| Compound | Space group | System | Theory | Remark | Result | experimental value |
|---|---|---|---|---|---|---|
| Cu3Mg | Pm-3m | - | SevenNet-0 (machine-learned potential) | without LO-TO splitting | highest-frequency Γ mode without LO–TO splitting 307 cm⁻¹ | - |
| calcium palladium boride (Ca<sub>2</sub>Pd<sub>6</sub>B) | Fm-3m, no. 225 | - | rVV10 | - | average DOS within approximately ±0.2 eV of the Fermi level 0.200 states/eV per atom | - |
| barium strontium rhodium germanide (BaSrRhGe) | R3m, no. 160 | ε<sub>biax</sub> = -3% in the (0001) plane | DFT-PBEsol | - | average volume per atom 32 Å^3/atom | - |
| potassium cadmium titanium oxide (K<sub>2</sub>CdTiO<sub>4</sub>) | I-4, no. 82 | - | DFT (LDA) | - | formation enthalpy -2.3 eV atom⁻¹ | - |
| copper silver iridium bromide (CuAgIrBr<sub>6</sub>) | R3, no. 146 | ε<sub>biax</sub> = -2.4% in the (0001) plane | HSE06+D3(BJ) | - | largest on-site spin moment 0.374 μB | - |
| TiZnAu intermetallic | I4mm, no. 107 | - | PBEsol+DMFT | - | maximum dynamically screened moment of a d shell in the paramagnetic state 0.563 μB; largest equal-time local magnetic moment of any d shell 1.759 μB; quasi-particle mass in units of the bare band mass 1.549 | - |
| Mg8TiSi3O16 | Pm | - | r²SCAN+rVV10 | - | theoretical smallest valence-to-conduction band gap at the same k-point 5.220 eV | - |
| C12H16Cl2AuN4O2 | P-1, triclinic | - | r²SCAN+D3(BJ) | - | distance from Cl to its farthest first-shell neighbor 2.668 Å | - |
| BeHg2ZnTe4 | R3m | - | MACE-MPA-0 (machine-learned potential) | - | VRH shear modulus G 16.88 GPa; E<sub>VRH</sub> 44.59 GPa; c<sub>11</sub> 64.92 GPa; c<sub>12</sub> 30.36 GPa; c<sub>13</sub> 25.01 GPa; c<sub>33</sub> 84.10 GPa | - |
| YAgSSe | P2<sub>1</sub>, no. 4 | at 2 GPa | DFT-PBEsol | - | electron effective mass 0.43 m_0 | - |
| AuAg<sub>8</sub> intermetallic | I4/mmm, no. 139 | - | rMS-RPBEl | - | average DOS within approximately ±0.2 eV of the Fermi level 0.271 states/eV per atom | - |
| titanium tungsten oxide (TiWO<sub>5</sub>) | Amm2, no. 38 | ε<sub>biax</sub> = -2% in the (010) plane | SevenNet-l3i5 (machine-learned potential) | - | ΔE vs. the undeformed cell 16.11 meV/atom; mean in-plane stress σ<sub>∥</sub> (positive = tensile) -9.947 GPa | - |
| cubic perovskite LaGaO<sub>3</sub> | - | - | rev-vdW-DF2 | - | formation enthalpy -2.9 eV atom⁻¹ | - |
| FeCo<sub>2</sub>Cd intermetallic | P4/mmm, no. 123 | - | DFT (r2SCAN) | - | average volume per atom 13 Å^3/atom | - |
| Co<sub>4</sub>NiCu intermetallic | P-6, no. 174 | - | DFT (r2SCAN) | - | formation enthalpy 0.1 eV atom⁻¹ | - |
| TaNbNi2Si2 | Pmn21 | at 4 GPa | HISS | - | average DOS within approximately ±0.4 eV of the Fermi level 0.354 states/eV per atom | - |
| ordered Hf<sub>2</sub>TiSi<sub>0.5</sub>Ge<sub>1.5</sub> | Amm2, no. 38 | +2.4% strain applied along the [100] axis | hybrid DFT (HSE06) | - | theoretical bandgap 0.0 eV | - |
| lutetium zinc silicide (Lu<sub>2</sub>ZnSi<sub>2</sub>) | Immm, no. 71 | - | DFT (r2SCAN) | - | Debye characteristic temperature from elastic data 346.4 K | - |
| strontium indium germanide (Sr<sub>3</sub>In<sub>2</sub>Ge<sub>4</sub>) | C2/m, no. 12 | - | DFT (r2SCAN) | - | average volume per atom 27 Å^3/atom | - |
| thallium strontium zinc sulfide (Tl<sub>2</sub>SrZn<sub>2</sub>S<sub>4</sub>) | C2/m, no. 12 | - | vdW-DF2 | - | average volume per atom 28 Å^3/atom | - |
| CoPdNi intermetallic | Imm2, no. 44 | ε<sub>biax</sub> = +1.6% in the (001) plane | DFT (r2SCAN) | - | average DOS within approximately ±0.2 eV of the Fermi level 0.739 states/eV per atom; Fermi-surface average of v<sub>F</sub> 3.881 10⁵ m/s; spin polarisation near the Fermi level -64.96 %; largest on-site spin moment 2.125 μB; ΔE vs. the undeformed cell 6.119 meV/atom; mean in-plane stress σ<sub>∥</sub> (positive = tensile) 4.927 GPa | - |
| cesium sodium phosphide (CsNa<sub>2</sub>P) | Fm-3m, no. 225 | - | PET-OMat-S (machine-learned potential) | - | average volume per atom 28 Å^3/atom | - |
| Ti4NiAg | P4/mmm | +1% biaxial strain in the (110) plane | DFT (r2SCAN) | - | theoretical bandgap 0.0 eV | - |
| Cd<sub>6</sub>Rh<sub>2</sub>Pt intermetallic | P-3m1, no. 164 | - | PBEsol+DMFT | - | maximum dynamically screened moment of a d shell in the paramagnetic state 0.059 μB; largest equal-time local magnetic moment of any d shell 1.016 μB; quasi-particle mass in units of the bare band mass 1.087 | - |
| LiYbPb intermetallic | P-6m2, no. 187 | - | DFT-PBEsol | - | average volume per atom 24 Å^3/atom | volume = 25.42 Å³/atom (293 K, diffraction) |
| UPtSn intermetallic | P-62m, no. 189 | +1.5% uniaxial deformation along [1-100], cell otherwise fixed | hybrid DFT (HSE06) | - | theoretical bandgap 0.0 eV | - |
| B2 IrAl | - | +1.5% strain applied along the [001] axis | DFT (r2SCAN) | - | mass density 13.51 g/cm^3; mean nearest-neighbour (NN) spacing 2.597 Å; shortest bond length from Ir to its first coordination sphere 2.597 Å; distance from Ir to its farthest first-shell neighbor 2.597 Å; mean strain normal to the load axis -0.527 % | unstrained IrAl (Pm-3m): density = 13.709 g/cm³ (X-ray) |
| thallium niobium fluoride (TlNbF<sub>8</sub>) | Amm2, no. 38 | - | DFT (r2SCAN) | - | formation enthalpy -2.8 eV atom⁻¹ | - |
| Ni4Cu3 | I4/mmm | -0.75% biaxial strain in the (001) plane | hybrid DFT (HSE06) | - | magnetization M 0.4 Bohr magnetons per atom | - |
| chromium niobium hafnium nitride (Cr<sub>3</sub>NbHf<sub>2</sub>N<sub>6</sub>) | P3m1, no. 156 | at 7.5 GPa | HSEsol | - | magnetization M 0.6 Bohr magnetons per atom | - |
| MnCo7 | Fm-3m | -0.5% biaxial strain in the (110) plane | DFT-PBEsol | - | average DOS within approximately ±0.2 eV of the Fermi level 1.389 states/eV per atom; spin polarisation near the Fermi level -26.45 %; largest on-site spin moment 2.027 μB; ΔE vs. the undeformed cell 0.610 meV/atom; mean in-plane stress σ<sub>∥</sub> (positive = tensile) -2.024 GPa | - |
| CsNaHgBi intermetallic | R3m, no. 160 | - | r²SCAN+D4 | - | formation enthalpy -0.3 eV atom⁻¹ | - |